Ta<sub>7</sub>V (No. 47) (-1.6% biaxial strain in the (100) plane) was studied in r²SCAN, where its DOS within ~0.2 eV of E<sub>F</sub> equals 1.342 states/eV per atom, its ΔE vs. the undeformed cell equals 7.016 meV per atom and its direction-averaged in-plane stress σ<sub>ip</sub> (positive for tension) equals -4.033 GPa. Within r²SCAN, MnB2 (P6/mmm) (remark: doubtful: it includes the strain energy of another functional's geometry) is found to have an enthalpy of formation of -0.3 eV/atom. Measurements on it find a formation enthalpy of -0.2187 eV/atom (298 K, solution calorimetry). Within r²SCAN, H<sub>4</sub>Hg<sub>2</sub>N<sub>2</sub>BrCl (No. 25) is found to have an average electron effective mass of 0.50 m₀. Ni<sub>4</sub>ZnO<sub>8</sub> (No. 166) was studied in HSE06, where its magnetization M equals 0.2 Bohr magnetons per atom. Ca<sub>3</sub>Y (No. 129) was studied in PBEsol, where its DOS within ~0.2 eV of E<sub>F</sub> equals 1.353 states/eV per atom. Within HSE06, SrMgAl<sub>3</sub> (No. 119) is found to have an elastic constant C<sub>33</sub> of 111.2 GPa, an elastic constant C<sub>44</sub> of 48.16 GPa, a Poisson's ratio (Voigt–Reuss–Hill average) of 0.192, an isotropic aggregate V<sub>P</sub> of 6.160 km/s, an aggregate shear-wave velocity V<sub>S</sub> of 3.804 km/s and a Debye temperature derived from elastic moduli of 435.7 K. TiRhCoTl (F-43m) was studied in PBEsol, where its enthalpy of formation equals -0.2 eV/atom. Within evGW0@r2SCAN, BaTa<sub>2</sub>Se<sub>2</sub>S<sub>4</sub> (No. 8) is found to have a calculated bandgap energy of 2.1 eV. Within MACE-MPA-0 (machine-learned potential), Sc<sub>5</sub>Mn<sub>4</sub>Pd (No. 123) is found to have a Voigt–Reuss–Hill shear modulus of 34.56 GPa, a Young's modulus (Voigt–Reuss–Hill average) of 87.64 GPa, an elastic constant C<sub>11</sub> of 90.52 GPa, an elastic constant C<sub>12</sub> of 46.44 GPa, an elastic constant C<sub>13</sub> of 49.28 GPa and an elastic constant C<sub>33</sub> of 95.98 GPa. ordered Sb<sub>2</sub>SSe<sub>1.5</sub>Te<sub>0.5</sub> (No. 6) was studied in r2SCAN+D3(BJ), where its cell volume per atom equals 27 Å³ per atom. Cs<sub>3</sub>Rb<sub>2</sub>CuBiSb (No. 160) (at 4 GPa) was studied in GLLB-SC, where its harmonic mean of the directional hole effective masses equals 1.151 m₀. Hf<sub>2</sub>Nb<sub>3</sub>MoN<sub>6</sub> (No. 38) (-1% biaxial strain in the (001) plane) was studied in HSE06, where its calculated bandgap energy equals 0.0 eV. HfZrAg (No. 129) was studied in N12, where its bulk elastic modulus equals 112 GPa. Within PBEsol, Ba<sub>3</sub>As<sub>2</sub>S<sub>8</sub> (No. 164) (+1.5% biaxial strain in the (0001) plane) is found to have a calculated bandgap energy of 1.0 eV. Within HSE06+D3, C<sub>13</sub>H<sub>12</sub>N<sub>2</sub>O<sub>2</sub> (No. 2) (+0.8% biaxial strain in the (001) plane) is found to have a cell volume per atom of 10 Å³ per atom. In experiments on unstrained C13H12N2O2 (P-1), the volume is 10.06 Å³/atom (298 K, diffraction). Within r²SCAN, ZrWO<sub>4</sub> (No. 141) is found to have a DOS within ~0.4 eV of E<sub>F</sub> of 0.637 states/eV per atom. Within Tersoff (force field), ST12 Si is found to have an elastic constant C<sub>44</sub> of 33.16 GPa, a Poisson's ratio (Voigt–Reuss–Hill average) of 0.257, an empirical-model Hv of 4.680 GPa, an isotropic aggregate V<sub>P</sub> of 6.235 km/s, an aggregate shear-wave velocity V<sub>S</sub> of 3.566 km/s and a Debye temperature derived from elastic moduli of 441.1 K. As measured, Si (Fd-3m) has a Poisson's ratio of 0.28 (298 K), a longitudinal speed of sound of 9 km/s (293 K) and a transverse speed of sound of 5.84 km/s (approximate). As measured, Si (diamond, Fd-3m) has a Knoop hardness of 1150 kgf/mm² (300 K) and a Debye temperature of 650 K. La<sub>2</sub>CdPtO<sub>6</sub> (No. 148) (+2.4% uniaxial strain along [1-100]) was studied in LDA, where its calculated minimum direct energy gap equals 1.692 eV. IrMo<sub>3</sub>PtRu (Amm2) ([001] axis strained by +2.4%, remaining dimensions unchanged) was studied in r²SCAN (remark: doubtful), where its ΔE vs. the undeformed cell equals 11.42 meV per atom. Within r²SCAN, 15R-SiC (+1.5% shear strain between [11-20] and [1-100]) is found to have an average electron effective mass of 0.35 m₀. In the lab, unstrained SiC (15R, R3m) shows an electron mass of 1 m_e. CoNi<sub>2</sub>Cu<sub>2</sub> (No. 164) was studied in MACE-MPA-0 (machine-learned potential), where its enthalpy of formation equals 0.0 eV/atom. Within HSE06, Ti<sub>2</sub>MnIn (No. 123) is found to have a DOS within ~0.2 eV of E<sub>F</sub> of 0.257 states/eV per atom and a ⟨v<sub>F</sub>⟩ of 3.967 10⁵ m/s. Within PBEsol, Mn2Hg5Ga (Pbam) (remark: not the ground state) is found to have a bulk elastic modulus of 61 GPa. Fe<sub>13</sub>Ga<sub>3</sub> (No. 38) (at 2.5 GPa) was studied in r²SCAN, where its cell volume per atom equals 12 Å³ per atom.